Compound  Symmetry  System  Method  Ionization energy [eV]  expt.
SnBiSbTe4  R3m, rhombohedral  two-dimensional (2D) nanosheet, 1-layer  rev-vdW-DF2  5.17  -
Cs2SnI6  Fm-3m  (111) surface, 13.3 Å film  PBE  5.38  Cs2SnI6 (Fm-3m): ionisation energy = 5.94 eV (powder, 300 K, UPS)
InAlN2 (11-20)  P3m1, trigonal  4.9 Å slab  PBE0@PBE  6.30  -
aluminum nitride (10-10)  -  8.1 Å slab  HSE06+D3(BJ)  6.47  AlN (P63mc): ionisation energy = 9.5 eV (air-exposed epitaxial film, unchanged after sputter and anneal, synchrotron ARUPS)